DFT results

sphalerite-type CdSe by DFT (r2SCAN) => bulk modulus 52 GPa [experiment: CdSe (wurtzite, P63mc): bulk modulus 53 GPa]
Cs2PbSnCl6 (P4/mmm), [110]–[001] shear strain: +3.6% by DFT (PBEsol) => hole mass (harmonic mean over directions) 0.116 m_e, energy relative to the unstrained cell 0.702 meV/atom, shear stress 0.180 GPa
FePt2Ni (P3m1) by DFT (r2SCAN) => formation energy -0.09 eV per atom
Ru7Cu (P4/mmm) by vdW-DF (remark: doubtful: it includes the strain energy of another functional's geometry) => formation energy 0.57 eV per atom